## ZnHg7Se3Te5 (space group R3m, no. 160), (0001) plane strained biaxially by +0.75%
DFT (PBEsol) results
lattice constant a: 4.506 Å
lattice constant c: 87.11 Å
density: 7.624 g/cm³
mean distance to the nearest neighbour: 2.709 Å
shortest distance from Zn to its first shell of neighbours: 2.635 Å
longest distance from Zn to its first shell of neighbours: 2.706 Å

## 6H-SiC
DFT (PBE) results
lattice constant a: 3.100 Å
lattice constant c: 15.21 Å
density: 3.156 g/cm³
mean distance to the nearest neighbour: 1.898 Å
shortest distance from C to its first shell of neighbours: 1.897 Å
longest distance from C to its first shell of neighbours: 1.907 Å
lab value: a = 3.081, c = 15.117 Å (6H, 297 K, Debye-Scherrer), density = 3.22 g/cm³ (6H, ceramic, hot pressed, 92% 6H with minor other polytypes, minimal porosity)

## Nb3Zr2CN4 (space group Immm, no. 71), (001) plane strained biaxially by -1%
DFT (PBE) results
lattice constant a: 3.158 Å
lattice constant b: 4.435 Å
lattice constant c: 16.18 Å
density: 7.753 g/cm³
mean distance to the nearest neighbour: 2.210 Å
shortest distance from Zr to its first shell of neighbours: 2.218 Å

## Ca3SSe2 (space group P-6m2, no. 187), P-6m2-ordered, unlike-pair fraction 38%
DFT (PBE) results
lattice constant a: 4.095 Å
lattice constant c: 10.61 Å
density: 3.342 g/cm³
mean distance to the nearest neighbour: 2.942 Å

## Ge3Si3N8 (space group R3, no. 146), (0001) plane strained biaxially by +0.8%
DFT-LDA results
lattice constant a: 9.416 Å
lattice constant c: 5.712 Å
density: 4.705 g/cm³
mean distance to the nearest neighbour: 1.766 Å
shortest distance from Si to its first shell of neighbours: 1.731 Å
longest distance from Si to its first shell of neighbours: 1.792 Å

## ZrTiGe2 (space group Amm2), -1% biaxial strain in the (001) plane
DFT-LDA results
lattice constant a: 7.359 Å
lattice constant b: 3.741 Å
lattice constant c: 4.793 Å
density: 7.157 g/cm³
mean distance to the nearest neighbour: 2.595 Å
shortest distance from Zr to its first shell of neighbours: 2.704 Å

## GaNiTi (space group P-62m, no. 189)
DFT-LDA results
lattice constant a: 6.637 Å
lattice constant c: 3.076 Å
density: 7.483 g/cm³
mean distance to the nearest neighbour: 2.449 Å
lab value: a = 6.798, c = 3.167 Å (diffraction)

## Sn5PbBa4O15 (space group P4/mmm, no. 123)
r2SCAN meta-GGA results
lattice constant a: 4.125 Å
lattice constant c: 20.62 Å
density: 7.526 g/cm³
mean distance to the nearest neighbour: 2.229 Å
shortest distance from Ba to its first shell of neighbours: 2.917 Å
longest distance from Ba to its first shell of neighbours: 2.926 Å

## Ti2SiO6 (space group C2, no. 5)
DFT (PBEsol) results
lattice constant a: 9.177 Å
lattice constant b: 5.566 Å
lattice constant c: 5.933 Å
density: 2.409 g/cm³
mean distance to the nearest neighbour: 1.712 Å
β of the conventional cell: 91.01 °

## Hf3Zr2N5 (space group Immm), -1.5% uniaxial strain along [010]
DFT (PBEsol) results
lattice constant a: 3.201 Å
lattice constant b: 4.449 Å
lattice constant c: 16.04 Å
density: 11.45 g/cm³
mean distance to the nearest neighbour: 2.225 Å
shortest distance from Hf to its first shell of neighbours: 2.224 Å

## LuOI (space group P4/nmm, no. 129), (001) plane strained biaxially by +2%
PBE+D3(BJ) results
lattice constant a: 3.932 Å
lattice constant c: 8.944 Å
density: 7.635 g/cm³
mean distance to the nearest neighbour: 2.601 Å
shortest distance from I to its first shell of neighbours: 3.349 Å
longest distance from I to its first shell of neighbours: 4.176 Å
lab value: unstrained LuOI (P4/nmm): a = 3.858, c = 9.189 Å (293 K, diffraction)

## Fe2P3O10 (space group P21/m)
PBE+U results
lattice constant a: 4.748 Å
lattice constant b: 8.521 Å
lattice constant c: 8.983 Å
β of the conventional cell: 97.70 °

## TiS2 (space group P6_3/mmc, no. 194), -1.5% uniaxial strain parallel to [0001]
rVV10 results
lattice constant a: 3.379 Å
lattice constant c: 11.78 Å
density: 3.192 g/cm³
mean distance to the nearest neighbour: 2.462 Å
shortest distance from Ti to its first shell of neighbours: 2.462 Å
longest distance from Ti to its first shell of neighbours: 2.462 Å
lab value: unstrained TiS2 (P-3m1): density = 3.22 g/cm³ (293 K)

## MoWS3Se (space group P3m1, no. 156), at p = 3 GPa
PBE+D3(BJ) results
lattice constant a: 3.154 Å
lattice constant c: 11.91 Å
density: 7.362 g/cm³
mean distance to the nearest neighbour: 2.415 Å
shortest distance from Mo to its first shell of neighbours: 2.386 Å
longest distance from Mo to its first shell of neighbours: 2.509 Å

## Ga4InAs5 (space group Imm2, no. 44)
DFT (PBE) results
lattice constant a: 4.126 Å
lattice constant b: 20.65 Å
lattice constant c: 5.835 Å
density: 5.133 g/cm³
mean distance to the nearest neighbour: 2.505 Å
shortest distance from In to its first shell of neighbours: 2.631 Å

## Al3SbAs2 (space group P3m1, no. 156), (0001) plane strained biaxially by -1.5%
DFT (PBE) results
lattice constant a: 4.109 Å
lattice constant c: 10.31 Å
density: 3.885 g/cm³
mean distance to the nearest neighbour: 2.506 Å
shortest distance from As to its first shell of neighbours: 2.480 Å
longest distance from As to its first shell of neighbours: 2.504 Å